Calculated properties

monoclinic InAl3P2Sb2 (space group Cm, No. 8); GW (G0W0 from r2SCAN); calculated bandgap energy: 1.67 eV
orthorhombic nickel trialuminide (space group Cmcm, No. 63); HSE06; calculated bandgap energy: 0.00 eV; vs experiment: NiAl3 (Pnma): band gap 0 eV (metallic, no gap)
thenardite-type silver sulfate; r2SCAN0+SOC; calculated bandgap energy: 3.94 eV; vs experiment: band gap 3.86 eV (orthorhombic, powder, 300 K, UV-vis-NIR diffuse reflectance)
orthorhombic SrCaZr2O6 (space group Imm2, No. 44); HSE03+SOC; calculated bandgap energy: 5.04 eV
orthorhombic PbYAgS2Se (space group Cmcm, No. 63); CAM-B3LYP; calculated bandgap energy: 4.47 eV
tetragonal HfZnGa2 (space group P4/mmm, No. 123); HSE06; calculated bandgap energy: 0.00 eV
W2Ta3 (space group C2/m); rVV10; calculated bandgap energy: 0.00 eV
SnTiS2Se2 (space group P3m1); HSE06; calculated bandgap energy: 0.72 eV
Cu2Al2SO3 (space group Cm); r2SCAN; calculated bandgap energy: 0.47 eV
NbSbP2O10 (space group P4mm), -0.8% biaxial strain in the (001) plane; HISS+SOC; calculated bandgap energy: 4.52 eV
tetragonal Ba3SrCl4Br4 (space group I4mm, No. 107); HSE06; calculated bandgap energy: 5.58 eV
orthorhombic MgZnO2 (space group Pmmn, No. 59), +1% biaxial strain in the (100) plane; LAK; calculated bandgap energy: 3.30 eV; vs experiment: Mg0.5Zn0.5O (alloy): band gap 4.5 eV (film)